Relaxed structures from a DFT study of Fe on Nb's site in LiNbO3 (R3c)

They can include metastable forms and reference structures, such as a clean host or a free molecule. Learned potentials proposed many of the starting structures, and made any amorphous part.

A periodic cell (FeLi38Nb37O114, charge -5, atomic moments summing to 3.9 μB), relaxed in r2SCAN:
190
Lattice="7.7065 10.3818 4.6279 12.8441 -1.4831 -4.6279 -5.1376 11.8649 -4.6279" pbc="T T T"
Li 7.702 10.383 -9.12
O 8.395 8.946 -7.663
O 6.1 10.505 -7.694
O 8.638 11.72 -7.674
Li 5.233 8.914 -6.923
Li 10.223 8.955 -6.912
Li 7.682 13.264 -6.926
Nb 10.261 5.933 -6.267
Nb 2.569 10.378 -6.267
Fe 7.685 10.392 -6.315
Nb 10.272 14.814 -6.271
O 12.166 3.001 -5.377
O 9.282 4.542 -5.367
O 6.782 5.727 -5.356
O 11.943 5.723 -5.365
O 4.41 7.445 -5.354
O 1.579 9.014 -5.374
O 11.902 8.986 -5.362
O -0.908 10.184 -5.357
O 1.879 11.92 -5.372
O 12.17 11.897 -5.378
O 4.155 13.469 -5.376
O 11.966 14.631 -5.365
O 9.605 16.352 -5.37
O 11.859 17.909 -5.361
O 9.592 7.423 -5.327
O 6.658 8.959 -5.313
O 9.463 10.134 -5.327
O 4.22 10.215 -5.34
O 7.034 11.983 -5.348
O 9.324 13.465 -5.333
O 6.791 14.681 -5.341
Li 7.696 7.42 -4.668
Li 10.27 11.824 -4.681
Li 5.171 11.864 -4.68
Li 10.291 2.961 -4.617
Li 2.58 7.439 -4.604
Li 12.814 7.4 -4.609
Li -0.004 11.85 -4.624
Li 7.729 16.282 -4.616
Li 12.848 16.317 -4.619
Nb 7.709 4.46 -3.965
Nb 12.902 4.458 -3.978
Nb -0.012 8.865 -3.97
Nb 5.275 8.905 -4.019
Nb 10.209 8.999 -4.007
Nb 7.67 13.237 -4.03
Nb 2.59 13.343 -3.96
Nb 12.851 13.347 -3.954
Nb 10.272 17.829 -3.984
Nb 10.29 -0.023 -3.92
Nb -2.584 13.338 -3.912
Nb 15.439 17.837 -3.918
O 8.585 -0.172 -3.054
O 10.964 1.545 -3.054
O 8.687 3.08 -3.058
O 13.849 3.06 -3.056
O 11.198 4.255 -3.063
O 8.402 5.981 -3.052
O 13.558 5.971 -3.051
O 0.98 7.513 -3.055
O 11.315 7.532 -3.069
O 3.451 8.659 -3.058
O 0.692 10.414 -3.072
O 16.116 10.436 -3.055
O -1.562 11.964 -3.052
O 13.846 11.968 -3.068
O 0.912 13.157 -3.055
O 16.304 13.178 -3.059
O -1.847 14.894 -3.062
O 3.269 14.881 -3.06
O 8.361 14.895 -3.064
O 13.539 14.871 -3.061
O 0.993 16.412 -3.053
O 11.26 16.424 -3.06
O 3.456 17.613 -3.059
O 8.604 17.614 -3.052
O 10.976 19.341 -3.054
O 5.849 1.54 -3.049
O 3.563 3.058 -3.044
O 6.036 4.257 -3.045
O 3.264 5.941 -3.028
O 6.121 7.499 -3.001
O -1.677 8.712 -3.043
O 8.595 8.71 -3.019
O 13.774 8.722 -3.021
O 5.824 10.436 -3.02
O 11.002 10.434 -3.014
O 3.551 11.97 -3.047
O 8.704 11.954 -3.012
O 6.027 13.156 -3
O 11.197 13.164 -3.033
O 6.099 16.432 -3.039
O 16.407 16.408 -3.041
O 13.747 17.59 -3.021
Li 10.299 5.951 -2.365
Li 2.6 10.345 -2.359
Li 10.25 14.818 -2.361
Li 7.726 1.487 -2.316
Li 0.029 5.919 -2.313
Li 5.148 5.915 -2.305
Li 15.411 5.942 -2.295
Li 7.705 10.372 -2.31
Li 12.86 10.382 -2.304
Li 0.014 14.807 -2.319
Li 5.146 14.816 -2.314
Li 15.406 14.834 -2.312
Li 7.704 19.255 -2.314
Nb 10.289 2.991 -1.657
Nb 12.773 7.435 -1.681
Nb 2.62 7.472 -1.677
Nb 10.26 11.861 -1.654
Nb 7.747 16.25 -1.676
Nb 12.802 16.332 -1.653
Nb 0.022 2.955 -1.624
Nb 5.14 2.964 -1.624
Nb 7.699 7.404 -1.628
Nb 17.982 7.44 -1.639
Nb 0.012 11.832 -1.639
Nb 5.136 11.878 -1.643
Nb 15.425 11.858 -1.631
Nb 2.576 16.316 -1.623
Nb 5.115 20.762 -1.633
O 4.171 1.589 -0.75
O 9.575 4.516 -0.754
O 1.58 6.055 -0.762
O 17.282 8.968 -0.751
O 17.094 11.702 -0.757
O 7.043 17.834 -0.759
O 1.883 0.051 -0.724
O 1.7 2.786 -0.746
O 6.816 2.791 -0.729
O 4.457 4.507 -0.739
O 6.731 6.026 -0.723
O 11.848 6.036 -0.736
O 4.255 7.229 -0.717
O 9.384 7.241 -0.737
O 14.498 7.205 -0.748
O 1.872 8.946 -0.725
O 7.022 8.938 -0.723
O 12.158 8.95 -0.715
O 4.148 10.482 -0.735
O 9.296 10.475 -0.704
O 14.429 10.494 -0.741
O 19.569 10.496 -0.739
O 1.69 11.681 -0.742
O 6.793 11.67 -0.694
O 11.95 11.666 -0.7
O 4.433 13.404 -0.727
O 9.584 13.397 -0.744
O 14.719 13.388 -0.745
O 1.599 14.931 -0.749
O 6.71 14.938 -0.736
O 11.844 14.919 -0.739
O 4.256 16.134 -0.742
O 9.391 16.132 -0.725
O 1.882 17.831 -0.74
O 4.148 19.373 -0.726
O 1.659 20.56 -0.692
Li 7.715 4.438 0.005
Li 2.582 4.46 -0.018
Li 5.149 8.904 0.008
Li 10.278 8.887 0.01
Li 15.39 8.887 -0.016
Li 2.57 13.338 0.001
Li 7.712 13.344 -0.005
Li 12.847 13.337 -0.005
Li 5.156 17.779 -0.014
Nb 5.149 5.93 0.697
Nb 10.282 5.924 0.674
Nb 2.595 10.378 0.666
Nb 7.739 10.387 0.668
Nb 12.841 10.4 0.686
Nb 5.147 14.817 0.689
Nb 10.3 14.814 0.674
O 3.477 5.764 1.58
O 5.843 7.456 1.587
O 10.957 7.465 1.573
O 3.572 9.002 1.581
O 8.695 8.992 1.604
O 13.828 9.007 1.571
O 6.057 10.18 1.608
O 11.179 10.197 1.604
O 8.413 11.915 1.582
O 6.128 13.45 1.574
O 8.6 14.628 1.56
O 5.839 16.352 1.569
Li 7.713 7.4 2.346
Li 5.15 11.854 2.323
Li 10.295 11.858 2.339

A periodic cell (FeLi16Nb15O48, charge +6, net moment 5 μB), relaxed in HSE06 with forces of up to 0.20 eV/Å left:
80
Lattice="-5.1376 -8.8986 0 -10.2753 0 0 -5.1376 -2.9662 -9.2559" pbc="T T T"
Li -12.671 -7.435 -9.175
Li -10.232 -3 -9.19
Nb -15.123 -5.96 -8.86
Nb -17.902 -10.339 -8.583
Nb -12.909 -10.299 -8.577
Nb -10.244 -5.901 -8.586
O -14.532 -4.255 -7.916
O -9.499 -10.591 -7.691
O -6.669 -2.891 -7.729
O -14.459 -10.637 -7.605
O -12.205 -8.917 -7.58
O -17.426 -8.818 -7.611
O -14.37 -7.141 -7.613
O -9.109 -7.1 -7.593
O -11.791 -6.253 -7.576
O -9.766 -4.383 -7.607
O -11.938 -2.746 -7.566
Li -10.296 -8.738 -7.108
O -6.319 -5.644 -7.057
Fe -5.114 -3.075 -7.053
Li -12.676 -4.561 -7.037
Li -15.421 -8.838 -6.926
Li -8.007 -4.241 -6.909
Nb -12.873 -7.447 -6.172
O -6.016 -4.754 -6.176
Nb -10.367 -2.908 -6.189
Nb -7.772 -7.493 -6.095
Li -10.346 -5.91 -5.59
O -4.138 -2.924 -5.376
O -16.086 -10.325 -5.279
O -8.771 -8.799 -5.261
O -13.871 -8.745 -5.317
O -11.18 -7.747 -5.314
O -16.377 -7.645 -5.3
O -13.431 -5.872 -5.306
O -8.366 -5.905 -5.272
O -11.433 -4.227 -5.336
O -8.696 -3.273 -5.324
O -5.252 -2.32 -5.26
Li -7.949 -1.57 -4.574
Li -15.353 -6.026 -4.513
Li -7.634 -10.313 -4.426
Nb -15.422 -8.875 -3.885
Nb -10.172 -8.689 -3.777
Nb -12.765 -4.61 -3.789
Nb -7.946 -4.481 -3.79
O -7.101 -2.932 -3.151
O -11.881 -9.125 -3.082
O -6.749 -5.694 -3.052
O -4.231 -4.688 -3.093
O -12.31 -2.949 -3.084
O -14.809 -7.365 -2.99
O -9.267 -1.287 -2.992
O -4.143 -1.238 -2.982
O -6.747 -9.144 -2.949
O -9.549 -7.304 -2.821
O -11.873 -5.846 -2.805
O -9.476 -4.556 -2.806
Li -10.413 -2.799 -2.579
Li -5.145 -2.999 -2.47
Li -12.952 -7.446 -2.305
Li -7.579 -7.418 -2.306
Nb -7.565 -1.389 -1.722
Nb -5.17 -5.89 -1.602
Nb -2.618 -1.487 -1.562
Nb -10.294 -5.893 -1.473
O -13.402 -8.856 -0.774
O -6.215 -7.199 -0.757
Li -15.414 -8.88 -0.693
O -13.835 -6.19 -0.664
O -5.75 -4.386 -0.685
O -8.564 -2.87 -0.722
O -3.54 -2.834 -0.676
O -11.184 -1.792 -0.731
O -6.037 -1.693 -0.723
O -8.332 -8.889 -0.641
O -11.25 -7.246 -0.567
O -8.663 -6.077 -0.571
O -10.993 -4.429 -0.475
Li -2.712 -4.524 -0.045

A periodic cell (FeLi16Nb15O48, charge +5), relaxed in HSE06 with forces of up to 0.20 eV/Å left:
80
Lattice="-5.1376 -8.8986 0 -10.2753 0 0 -5.1376 -2.9662 -9.2559" pbc="T T T"
Li -12.695 -7.362 -9.21
Li -10.286 -2.98 -9.176
Nb -15.209 -6.019 -8.788
Nb -12.928 -10.241 -8.623
Nb -10.239 -5.906 -8.57
Nb -18.075 -10.361 -8.484
O -14.475 -4.287 -7.793
O -9.454 -10.639 -7.72
O -14.443 -10.611 -7.609
O -12.173 -8.928 -7.575
O -17.43 -8.795 -7.613
O -14.361 -7.201 -7.628
O -9.126 -7.12 -7.622
O -11.814 -6.252 -7.612
O -9.744 -4.377 -7.627
O -6.62 -2.849 -7.643
O -11.887 -2.733 -7.591
O -6.418 -5.63 -7.203
Li -10.248 -8.85 -7.087
Li -12.633 -4.546 -7.041
Li -15.453 -8.858 -6.925
Li -7.963 -4.347 -6.887
Fe -5.215 -3.298 -6.908
Nb -12.85 -7.456 -6.181
O -6.017 -4.777 -6.176
Nb -10.346 -2.898 -6.214
Nb -7.743 -7.471 -6.132
O -4.063 -3.027 -5.491
O -5.213 -2.391 -5.37
O -16.065 -10.317 -5.292
O -8.756 -8.758 -5.271
O -13.856 -8.738 -5.312
O -11.174 -7.747 -5.305
O -16.367 -7.641 -5.308
O -13.405 -5.884 -5.319
Li -10.343 -5.911 -5.324
O -8.374 -5.898 -5.277
O -11.422 -4.214 -5.345
O -8.675 -3.259 -5.341
Li -15.369 -5.983 -4.623
Li -7.933 -1.557 -4.556
Li -7.658 -10.316 -4.483
Nb -15.422 -8.866 -3.876
Nb -10.166 -8.713 -3.783
Nb -12.783 -4.568 -3.818
Nb -7.939 -4.47 -3.802
O -11.875 -9.133 -3.08
O -6.741 -5.694 -3.066
O -4.236 -4.664 -3.107
O -12.292 -2.932 -3.078
O -7.106 -2.922 -3.125
O -6.763 -9.127 -2.97
O -14.801 -7.351 -3.009
O -9.273 -1.285 -2.995
O -4.141 -1.255 -3.006
O -11.869 -5.815 -2.859
O -9.554 -7.309 -2.831
O -9.459 -4.558 -2.84
Li -5.149 -2.976 -2.463
Li -10.381 -2.816 -2.517
Li -12.943 -7.425 -2.264
Li -7.573 -7.402 -2.343
Nb -7.592 -1.394 -1.693
Nb -5.167 -5.876 -1.625
Nb -10.344 -5.946 -1.486
Nb -2.585 -1.474 -1.55
O -13.405 -8.841 -0.764
O -6.214 -7.192 -0.763
O -13.832 -6.176 -0.701
O -5.748 -4.374 -0.711
O -8.635 -2.804 -0.667
O -3.539 -2.815 -0.691
O -11.186 -1.732 -0.707
O -6.054 -1.69 -0.722
O -8.318 -8.875 -0.625
O -11.261 -7.223 -0.601
O -8.665 -6.041 -0.579
Li -15.386 -8.827 -0.498
O -11.017 -4.408 -0.508
Li -2.724 -4.537 -0.043

A periodic cell (FeLi16Nb15O48, charge +5, net moment 4 μB), relaxed in HSE06 with forces of up to 0.29 eV/Å left:
80
Lattice="-5.1376 -8.8986 0 -10.2753 0 0 -5.1376 -2.9662 -9.2559" pbc="T T T"
Li -12.693 -7.385 -9.205
Li -10.271 -2.986 -9.176
Nb -15.21 -6.008 -8.774
Nb -12.899 -10.302 -8.588
Nb -10.233 -5.903 -8.577
Nb -18.018 -10.353 -8.507
O -14.539 -4.272 -7.927
O -6.663 -2.911 -7.789
O -14.452 -10.624 -7.61
O -9.458 -10.608 -7.645
O -12.171 -8.942 -7.577
O -17.425 -8.817 -7.614
O -14.355 -7.194 -7.624
O -9.113 -7.117 -7.622
O -11.805 -6.261 -7.61
O -9.738 -4.382 -7.623
O -11.904 -2.746 -7.593
O -6.418 -5.61 -7.196
Li -10.257 -8.795 -7.105
Li -12.675 -4.561 -7.064
Fe -5.186 -3.193 -6.997
Li -15.437 -8.856 -6.915
Li -7.924 -4.339 -6.907
Nb -12.847 -7.458 -6.181
O -5.97 -4.755 -6.18
Nb -10.338 -2.907 -6.206
Nb -7.742 -7.447 -6.123
Li -10.342 -5.913 -5.377
O -4.167 -2.934 -5.353
O -16.064 -10.32 -5.301
O -13.853 -8.745 -5.32
O -8.746 -8.746 -5.264
O -11.171 -7.753 -5.309
O -16.355 -7.637 -5.322
O -13.399 -5.88 -5.324
O -8.374 -5.892 -5.267
O -11.422 -4.216 -5.346
O -8.678 -3.262 -5.327
O -5.282 -2.317 -5.246
Li -15.347 -5.982 -4.63
Li -7.953 -1.562 -4.542
Li -7.629 -10.28 -4.441
Nb -15.415 -8.86 -3.886
Nb -10.172 -8.705 -3.773
Nb -12.758 -4.595 -3.8
Nb -7.939 -4.468 -3.79
O -11.869 -9.131 -3.06
O -6.737 -5.692 -3.066
O -4.22 -4.671 -3.108
O -12.291 -2.943 -3.091
O -7.11 -2.922 -3.116
O -6.756 -9.128 -2.985
O -14.794 -7.352 -3.016
O -9.268 -1.281 -2.999
O -4.135 -1.251 -3.012
O -9.556 -7.303 -2.826
O -11.853 -5.834 -2.836
O -9.46 -4.561 -2.817
Li -10.386 -2.809 -2.515
Li -5.142 -2.983 -2.436
Li -12.948 -7.431 -2.255
Li -7.574 -7.41 -2.334
Nb -7.601 -1.399 -1.684
Nb -5.166 -5.886 -1.627
Nb -2.601 -1.481 -1.565
Nb -10.314 -5.937 -1.451
O -13.417 -8.842 -0.761
O -6.207 -7.196 -0.776
O -11.197 -1.779 -0.759
O -8.34 -8.876 -0.66
O -13.831 -6.184 -0.686
O -5.748 -4.382 -0.71
O -8.635 -2.819 -0.673
O -3.555 -2.825 -0.704
O -6.058 -1.691 -0.713
O -11.267 -7.234 -0.578
O -8.658 -6.071 -0.568
Li -15.42 -8.874 -0.539
O -11.018 -4.428 -0.487
Li -2.725 -4.533 -0.052

A periodic cell (FeLi16Nb15O48, charge +4, net moment 3 μB), relaxed in HSE06 with forces of up to 0.11 eV/Å left:
80
Lattice="-5.1376 -8.8986 0 -10.2753 0 0 -5.1376 -2.9662 -9.2559" pbc="T T T"
Li -15.415 -11.845 -9.209
Li -12.687 -7.5 -9.212
Nb -15.075 -5.891 -8.798
Nb -10.249 -5.9 -8.588
Nb -12.871 -10.374 -8.518
Nb -17.989 -10.301 -8.533
O -14.519 -4.339 -7.88
O -9.397 -10.455 -7.743
O -14.493 -10.605 -7.611
O -12.209 -8.879 -7.625
O -17.373 -8.762 -7.629
O -14.368 -7.187 -7.632
O -9.122 -7.115 -7.62
O -11.796 -6.227 -7.591
O -9.743 -4.378 -7.635
O -6.729 -2.807 -7.605
O -11.906 -2.734 -7.617
Li -10.291 -8.775 -7.146
Li -12.697 -4.537 -7.077
O -6.396 -5.706 -7.045
Li -15.438 -8.832 -6.932
Li -7.978 -4.218 -6.922
Fe -5.061 -3.04 -6.878
Nb -12.88 -7.474 -6.198
Nb -10.377 -2.896 -6.225
Nb -7.772 -7.491 -6.12
O -6.067 -4.89 -6.085
Li -10.379 -5.911 -5.495
O -11.451 -4.218 -5.378
O -16.091 -10.322 -5.292
O -13.876 -8.759 -5.326
O -8.762 -8.792 -5.27
O -11.185 -7.765 -5.34
O -16.385 -7.658 -5.297
O -13.434 -5.911 -5.318
O -8.416 -5.93 -5.275
O -8.716 -3.272 -5.342
O -3.903 -2.886 -5.297
O -5.158 -2.43 -5.104
Li -7.966 -1.597 -4.561
Li -15.329 -6.048 -4.528
Li -2.553 -1.442 -4.485
Nb -15.44 -8.885 -3.876
Nb -10.178 -8.72 -3.802
Nb -12.799 -4.571 -3.84
Nb -7.939 -4.499 -3.822
O -7.124 -2.939 -3.155
O -11.893 -9.147 -3.106
O -4.255 -4.691 -3.109
O -12.306 -2.933 -3.076
O -6.773 -9.13 -2.967
O -14.804 -7.367 -3.017
O -6.758 -5.713 -3.046
O -9.287 -1.306 -3.008
O -4.144 -1.234 -2.953
O -9.592 -7.321 -2.866
O -11.876 -5.783 -2.875
O -9.46 -4.574 -2.854
Li -5.16 -3 -2.554
Li -10.397 -2.837 -2.496
Li -12.92 -7.403 -2.265
Li -7.635 -7.403 -2.234
Nb -7.582 -1.388 -1.72
Nb -5.163 -5.898 -1.616
Nb -2.6 -1.484 -1.562
Nb -10.305 -5.88 -1.442
O -13.412 -8.854 -0.784
O -8.561 -2.877 -0.761
O -6.189 -7.205 -0.739
O -13.795 -6.149 -0.74
O -5.745 -4.393 -0.698
O -3.532 -2.821 -0.678
O -11.183 -1.765 -0.713
O -6.048 -1.69 -0.733
O -8.327 -8.876 -0.648
O -11.28 -7.234 -0.638
O -8.664 -6.111 -0.611
Li -15.386 -8.859 -0.452
O -10.977 -4.397 -0.503
Li -2.665 -4.502 -0.079

A periodic cell (FeLi16Nb15O48, charge +3, net moment 4 μB), relaxed in HSE06 with forces of up to 0.18 eV/Å left:
80
Lattice="-5.1376 -8.8986 0 -10.2753 0 0 -5.1376 -2.9662 -9.2559" pbc="T T T"
Li -7.736 -7.397 -9.219
Li -12.816 -7.325 -9.232
Li -10.144 -3.097 -9.246
Nb -17.626 -10.355 -8.765
Nb -12.897 -10.312 -8.556
Nb -15.441 -5.878 -8.498
Nb -10.268 -5.95 -8.544
O -14.477 -10.593 -7.658
O -17.347 -8.897 -7.653
O -11.914 -6.194 -7.666
O -6.806 -6.185 -7.661
O -11.817 -2.824 -7.682
O -12.22 -8.888 -7.604
O -9.278 -7.253 -7.649
O -14.408 -7.188 -7.625
O -9.673 -4.426 -7.644
O -14.927 -4.342 -7.604
O -6.789 -2.881 -7.628
O -9.141 -10.828 -7.14
Li -12.836 -4.507 -7.102
Li -7.82 -4.535 -6.973
Li -15.398 -8.87 -6.887
Li -10.355 -8.714 -6.836
Fe -5.561 -2.99 -6.389
Nb -12.887 -7.372 -6.216
Nb -7.706 -7.425 -6.228
Nb -10.318 -2.963 -6.212
O -13.942 -2.535 -6.061
O -11.1 -10.532 -5.507
O -8.788 -8.727 -5.369
O -6.126 -4.228 -5.378
O -16.039 -10.331 -5.341
O -13.875 -8.678 -5.336
O -11.241 -7.657 -5.321
O -16.372 -7.64 -5.327
O -8.316 -5.889 -5.347
O -13.465 -5.791 -5.343
O -11.385 -4.245 -5.322
O -8.696 -3.218 -5.325
Li -10.225 -5.946 -4.813
Li -15.374 -5.921 -4.625
Li -7.794 -1.488 -4.611
Li -7.622 -10.223 -4.54
Nb -15.406 -8.885 -3.899
Nb -10.239 -8.839 -3.868
Nb -7.679 -4.433 -3.928
Nb -12.749 -4.607 -3.797
O -12.253 -2.952 -3.098
O -4.133 -1.337 -3.086
O -11.892 -9.142 -3.047
O -6.772 -9.13 -3.033
O -14.78 -7.36 -3.014
O -9.585 -7.39 -2.996
O -6.693 -5.731 -3.041
O -9.37 -4.657 -3.028
O -4.176 -4.68 -3.045
O -7.102 -2.937 -3.017
O -9.262 -1.283 -3.012
O -11.83 -5.886 -2.914
Li -12.89 -7.529 -2.444
Li -7.631 -7.462 -2.354
Li -5.133 -2.991 -2.364
Li -10.296 -2.858 -2.35
Nb -5.123 -5.947 -1.563
Nb -10.139 -5.799 -1.634
Nb -7.692 -1.484 -1.579
Nb -2.602 -1.506 -1.611
O -11.224 -1.768 -0.76
O -8.299 -8.869 -0.712
O -13.458 -8.833 -0.675
O -11.094 -7.311 -0.708
O -6.105 -7.262 -0.673
O -8.568 -6.1 -0.683
O -10.905 -4.461 -0.68
O -5.762 -4.428 -0.717
O -3.588 -2.804 -0.718
O -8.723 -2.749 -0.673
O -6.069 -1.712 -0.708
O -13.776 -6.206 -0.626
Li -10.3 -0.094 -0.249

A periodic cell (FeLi16Nb15O48, charge +2, net moment 5 μB), relaxed in HSE06 with forces of up to 0.13 eV/Å left:
80
Lattice="-5.1376 -8.8986 0 -10.2753 0 0 -5.1376 -2.9662 -9.2559" pbc="T T T"
Li -12.83 -7.379 -9.251
Li -7.742 -7.414 -9.252
Li -10.254 -2.99 -9.245
Nb -10.277 -5.93 -8.557
Nb -17.999 -10.391 -8.528
Nb -12.815 -10.392 -8.525
Nb -15.418 -5.923 -8.549
O -9.244 -7.209 -7.658
O -11.904 -6.19 -7.664
O -9.687 -4.401 -7.659
O -14.772 -4.326 -7.666
O -14.449 -10.632 -7.643
O -9.408 -10.641 -7.642
O -17.385 -8.863 -7.645
O -12.185 -8.905 -7.618
O -14.399 -7.206 -7.649
O -6.744 -6.113 -7.64
O -11.889 -2.784 -7.62
O -6.635 -2.838 -7.634
Li -10.211 -8.825 -7.007
Li -12.809 -4.518 -6.998
Li -7.803 -4.449 -7.027
Li -15.409 -8.902 -6.939
Fe -5.116 -3.005 -6.542
Nb -12.854 -7.431 -6.227
Nb -7.681 -7.408 -6.227
Nb -10.286 -2.949 -6.223
O -10.936 -10.534 -5.453
O -5.898 -4.176 -5.46
O -16.049 -10.338 -5.35
O -13.853 -8.731 -5.354
O -8.258 -5.829 -5.359
O -11.356 -4.247 -5.351
O -14.072 -3.119 -5.445
O -8.729 -8.686 -5.341
O -11.198 -7.693 -5.346
O -16.338 -7.636 -5.349
O -13.44 -5.89 -5.341
O -8.649 -3.219 -5.34
Li -10.265 -5.919 -4.723
Li -7.718 -10.307 -4.586
Li -15.353 -5.973 -4.61
Li -7.756 -1.523 -4.601
Nb -15.41 -8.898 -3.903
Nb -10.238 -8.815 -3.88
Nb -12.803 -4.527 -3.871
Nb -7.785 -4.44 -3.867
O -11.887 -9.126 -3.067
O -6.703 -5.73 -3.069
O -4.21 -4.679 -3.067
O -12.246 -2.939 -3.077
O -7.071 -2.916 -3.062
O -4.138 -1.304 -3.076
O -6.779 -9.125 -3.043
O -14.784 -7.373 -3.035
O -9.617 -7.35 -2.972
O -11.839 -5.787 -2.968
O -9.366 -4.65 -2.973
O -9.265 -1.311 -3.037
Li -5.133 -2.967 -2.373
Li -12.877 -7.46 -2.308
Li -7.647 -7.424 -2.316
Li -10.298 -2.913 -2.316
Nb -5.146 -5.916 -1.605
Nb -7.69 -1.478 -1.606
Nb -2.586 -1.49 -1.608
Nb -10.27 -5.938 -1.502
O -8.32 -8.877 -0.695
O -13.456 -8.84 -0.741
O -11.274 -7.246 -0.653
O -6.168 -7.234 -0.743
O -13.811 -6.157 -0.686
O -10.914 -4.407 -0.659
O -5.779 -4.405 -0.725
O -8.709 -2.765 -0.7
O -3.582 -2.8 -0.732
O -11.214 -1.72 -0.743
O -6.069 -1.694 -0.718
O -8.642 -6.143 -0.64
Li -15.412 -8.897 -0.119

A periodic cell (FeLi16Nb15O48, charge +1, net moment 4 μB), relaxed in HSE06 with forces of up to 0.14 eV/Å left:
80
Lattice="-5.1376 -8.8986 0 -10.2753 0 0 -5.1376 -2.9662 -9.2559" pbc="T T T"
Li -17.983 -7.423 -9.253
Li -10.28 -2.966 -9.254
Nb -18.038 -10.396 -8.52
Nb -12.823 -10.389 -8.53
Nb -15.409 -5.903 -8.529
Nb -10.259 -5.931 -8.544
O -9.376 -10.661 -7.671
O -14.466 -10.61 -7.657
O -9.264 -7.239 -7.661
O -11.898 -6.178 -7.665
O -6.759 -6.153 -7.662
O -11.857 -2.795 -7.66
O -17.379 -8.868 -7.644
O -12.203 -8.89 -7.626
O -14.401 -7.22 -7.647
O -14.803 -4.37 -7.605
O -9.656 -4.415 -7.647
O -6.661 -2.805 -7.625
Li -15.423 -8.894 -6.956
Li -10.232 -8.932 -6.961
Li -12.815 -4.489 -7.031
Li -7.701 -4.446 -6.946
Fe -5.233 -3.047 -6.394
Nb -12.85 -7.418 -6.23
Nb -7.693 -7.415 -6.235
Nb -10.298 -2.939 -6.24
O -6.104 -4.233 -5.515
O -10.811 -10.576 -5.427
O -16.049 -10.322 -5.357
O -13.454 -5.863 -5.356
O -8.312 -5.87 -5.362
O -11.382 -4.222 -5.369
O -14.037 -3.068 -5.399
O -13.846 -8.715 -5.347
O -8.729 -8.712 -5.342
O -11.209 -7.697 -5.338
O -16.349 -7.629 -5.344
O -8.678 -3.189 -5.335
Li -15.393 -5.899 -4.668
Li -10.266 -5.904 -4.676
Li -7.705 -10.324 -4.646
Li -7.735 -1.517 -4.597
Nb -15.407 -8.886 -3.898
Nb -10.224 -8.834 -3.885
Nb -12.819 -4.507 -3.88
Nb -7.739 -4.438 -3.919
O -11.884 -9.139 -3.076
O -6.686 -5.735 -3.079
O -12.239 -2.929 -3.073
O -7.075 -2.922 -3.056
O -6.769 -9.108 -3.029
O -14.768 -7.371 -3.032
O -9.61 -7.365 -2.992
O -11.832 -5.776 -3.006
O -9.338 -4.664 -3.022
O -4.206 -4.669 -3.046
O -9.275 -1.307 -3.03
O -4.124 -1.3 -3.046
Li -5.137 -2.963 -2.369
Li -12.842 -7.446 -2.301
Li -7.657 -7.403 -2.315
Li -10.276 -2.946 -2.327
Nb -5.14 -5.92 -1.605
Nb -7.694 -1.482 -1.605
Nb -2.57 -1.485 -1.599
Nb -10.265 -5.926 -1.531
O -8.327 -8.87 -0.697
O -13.457 -8.848 -0.743
O -11.264 -7.235 -0.702
O -6.159 -7.232 -0.732
O -13.793 -6.149 -0.704
O -8.629 -6.133 -0.667
O -10.905 -4.4 -0.693
O -5.773 -4.406 -0.73
O -8.704 -2.771 -0.698
O -3.57 -2.797 -0.726
O -11.209 -1.703 -0.72
O -6.07 -1.696 -0.718
Li -15.404 -8.887 -0.021
Li -7.691 -4.427 -0.001

A periodic cell (FeLi16Nb15O48, net moment 3 μB), relaxed in HSE06 with forces of up to 0.20 eV/Å left:
80
Lattice="-5.1376 -8.8986 0 -10.2753 0 0 -5.1376 -2.9662 -9.2559" pbc="T T T"
Li -5.136 -2.959 -9.182
Nb -18.019 -10.395 -8.52
Nb -12.811 -10.407 -8.52
Nb -15.401 -5.889 -8.522
Nb -10.271 -5.929 -8.533
O -14.473 -10.612 -7.663
O -17.361 -8.865 -7.656
O -12.213 -8.862 -7.664
O -14.406 -7.23 -7.659
O -9.281 -7.244 -7.655
O -6.772 -6.16 -7.673
O -11.906 -6.15 -7.659
O -9.639 -4.42 -7.65
O -11.841 -2.792 -7.669
O -9.34 -10.653 -7.618
O -14.832 -4.392 -7.608
O -6.663 -2.763 -7.612
Li -15.409 -8.899 -6.974
Li -10.273 -8.966 -6.946
Li -12.894 -4.415 -6.936
Li -7.634 -4.424 -6.937
Fe -5.142 -2.964 -6.25
Nb -12.852 -7.425 -6.24
Nb -7.692 -7.412 -6.241
Nb -10.283 -2.95 -6.24
O -10.863 -10.458 -5.412
O -16.054 -10.337 -5.359
O -13.851 -8.732 -5.36
O -11.217 -7.686 -5.353
O -8.29 -5.865 -5.365
O -11.334 -4.244 -5.365
O -6.078 -4.181 -5.412
O -13.915 -3.166 -5.404
O -8.71 -8.711 -5.346
O -16.345 -7.624 -5.349
O -13.468 -5.901 -5.348
O -8.662 -3.181 -5.334
Li -7.741 -10.379 -4.673
Li -15.393 -5.885 -4.696
Li -7.686 -1.508 -4.683
Li -10.261 -5.918 -4.644
Nb -15.409 -8.894 -3.908
Nb -10.25 -8.899 -3.923
Nb -12.857 -4.466 -3.924
Nb -7.708 -4.428 -3.923
O -11.904 -9.148 -3.073
O -6.69 -5.744 -3.067
O -12.237 -2.921 -3.07
O -6.771 -9.109 -3.034
O -14.77 -7.386 -3.025
O -9.647 -7.39 -3.035
O -11.851 -5.747 -3.037
O -9.332 -4.674 -3.047
O -4.207 -4.675 -3.036
O -7.076 -2.929 -3.026
O -9.283 -1.315 -3.031
O -4.131 -1.309 -3.032
Li -5.131 -2.968 -2.354
Li -12.827 -7.422 -2.318
Li -7.7 -7.409 -2.334
Li -10.279 -2.974 -2.343
Nb -10.275 -5.929 -1.568
Nb -5.145 -5.93 -1.602
Nb -7.704 -1.473 -1.602
Nb -2.566 -1.485 -1.6
O -13.476 -8.853 -0.722
O -8.327 -8.87 -0.707
O -11.288 -7.242 -0.729
O -6.152 -7.241 -0.721
O -13.8 -6.151 -0.696
O -8.645 -6.148 -0.711
O -10.908 -4.407 -0.725
O -5.775 -4.412 -0.729
O -8.711 -2.775 -0.706
O -3.572 -2.796 -0.73
O -11.212 -1.702 -0.712
O -6.077 -1.691 -0.719
Li -10.277 -8.88 -0.018
Li -12.835 -4.451 -0.012
Li -7.712 -4.447 -0.011
